compound & space group & case & lab value & functional & result \\
\hline
Ga4 Se5 Te1 & C2 & - & - & DFT (LDA) & formation energy from the elements -0.37 eV atom⁻¹ \\
B2 RuAl & - & - & volume 13.39 Å³/atom (diffraction) & DFT-PBEsol & volume 13.2 Å³/atom \\
MgZn4S4Te & I-4m2 & on the lattice of MgCd4S4Te & - & DFT-r2SCAN & electron band mass 0.15 m₀ \\
O4 V2 Zn1 & I41/amd & - & - & WC & net magnetization 0.00 μ_B/atom \\